Computed values

| Crystal | Space group | System | Method | Remark | Result | observed |
|---|---|---|---|---|---|---|
| LiYCu2P2 | P-3m1 | - | DFT (LDA) | - | density of states within about 0.4 eV of the Fermi level 0.099 states/eV per atom | - |
| BaSrIn2Sn2H2 | Pc | 2 + 2 superlattice | SevenNet-l3i5 (machine-learned potential) | - | volume 26.8 Å³ per atom | - |
| A15 trichromium silicide | - | - | hybrid DFT (HSE06) | doubtful: it includes the strain energy of another functional's geometry | formation energy 0.47 eV per atom | formation enthalpy = -138.1 kJ/mol, or -0.3578 eV/atom (A15) |
| MnCo₂ | Fd-3m, No. 227 | - | DFT (PBEsol) | - | volume 11.7 Å³ per atom | - |
| Sn₂SeS | Pm, No. 6 | 1/1 superlattice | evGW0@r²SCAN | - | calculated band gap 0.62 eV | - |
| Y₂Ag₂SiGe | P-3m1, No. 164 | 2/2 superlattice | PET-MAD-S 1.6 (machine-learned potential) | - | shear modulus (Hill average) 46.45 GPa; Young's modulus (Hill average) 117.5 GPa; Poisson's ratio (Hill average) 0.265; longitudinal speed of sound in a polycrystal 4.723 km/s; transverse speed of sound in a polycrystal 2.670 km/s; elastic Debye temperature 320.5 K | - |
| Ti2W2S5Se3 | Cm | - | rev-vdW-DF2 | - | volume 19.3 Å³ per atom | - |
| IrFe₂Co₂Ni | P2, No. 3 | 1/1 superlattice | PET-OMat-S (machine-learned potential) | - | shear modulus (Hill average) 73.94 GPa; Young's modulus (Hill average) 186.9 GPa; Poisson's ratio (Hill average) 0.264; longitudinal speed of sound in a polycrystal 4.525 km/s; transverse speed of sound in a polycrystal 2.562 km/s; elastic Debye temperature 372.5 K | - |
| chromium sulfide chloride (CrSCl) | - | free-standing 2D crystal, bilayer, one layer rotated by 180°, Cl directly above Cl | HISS | - | calculated band gap 2.82 eV | - |
| LaKF₄ | P4/mmm, No. 123 | - | SevenNet-l3i5 (machine-learned potential) | - | volume 17.6 Å³ per atom | - |
| HfZrRh₂Pd₂Ag₂ | Pmmm, No. 47 | 2/2 superlattice | SOGGA | - | formation energy -0.61 eV per atom | - |
| CaFe₂Ni₃ | P6/mmm, No. 191 | - | DFT (r2SCAN) | - | density of states within about 0.4 eV of the Fermi level 0.516 states/eV per atom; spin polarisation near the Fermi level -51.91 %; largest spin moment on one atom 2.981 μB | - |
| nickel digermanide (NiGe₂) | Pnnm, No. 58 | - | DFT (PBEsol) | - | formation energy -0.20 eV per atom | - |
| AuSn2 | Fm-3m | - | DFT (PBEsol) | - | density 9.689 g/cm³; mean distance to the nearest neighbour 2.892 Å; lattice constant a 6.678 Å; mean distance from Sn to its 4 nearest neighbours 2.892 Å | AuSn2 (Pbca): density = 10.168 g/cm³ (296.9 K, specific gravity of alloy at this composition) |
| WPt2Co | Ama2 | - | DFT (PBEsol) | - | density of states within about 0.4 eV of the Fermi level 0.805 states/eV per atom; spin polarisation near the Fermi level -17.41 %; largest spin moment on one atom 0.672 μB | - |
| niobium diselenide (NbSe₂) | R-3m, No. 166 | - | HSE06+D3(BJ) | - | volume 20.2 Å³ per atom | NbSe2 (P-6m2): volume = 21.56 Å³/atom (diffraction) |